MgPtAu6 (space group No. 139) by MACE-MPA-0 (machine-learned potential) → cell volume per atom 18 Å³ per atom
InAl3Sb3As (space group No. 156) by MACE-MPA-0 (machine-learned potential) → cell volume per atom 30 Å³ per atom
Sb2Si3S9 (space group No. 176) by PET-MAD-S 1.6+D3(BJ) (machine-learned potential) → cell volume per atom 26 Å³ per atom
C5H5Cl3Zr (space group P21/m), at 1.5 GPa by rVV10 → cell volume per atom 13 Å³ per atom
In7As4Sb3 (space group No. 146) by r2SCAN → cell volume per atom 31 Å³ per atom
A-lanthanum oxide, [11-20] axis strained uniaxially by +1% by PBEsol → cell volume per atom 16 Å³ per atom [observed: unstrained La2O3 (Ia-3): volume = 18.62 Å³/atom (diffraction)]
C3H5ClN2S (space group P21/c) by HSE06+D3 → cell volume per atom 12 Å³ per atom
Mn3Fe2Co2 (space group No. 160), -0.5% biaxial strain parallel to (0001) by SevenNet-0 (machine-learned potential) → cell volume per atom 11 Å³ per atom